TlScS2 (P63/mmc): theory against experiment

Lattice constant c: calculated: PBEsol 14.73 Å; PBE 15 Å; r2SCAN 14.96 Å | lab: 14.942 Å (powder)
Lattice constant a: calculated: r2SCAN 3.785 Å; PBE 3.804 Å; PBEsol 3.728 Å | lab: 3.761 Å (powder)
Band gap: calculated: GW (G0W0@PBEsol) 1.38 eV; GW (G0W0@r²SCAN) 1.82 eV; PBE 0.95 eV; HSE06 1.44 eV; AM05 0.80 eV; B3LYP 1.93 eV; r²SCAN+rVV10 1.15 eV; TPSS 0.95 eV; LDA 0.78 eV; PBEsol 0.76 eV; r2SCAN 1.20 eV; GW (G0W0@PBE) 1.49 eV; rSCAN 1.17 eV; TM 0.91 eV | lab: 1.51 eV (optical)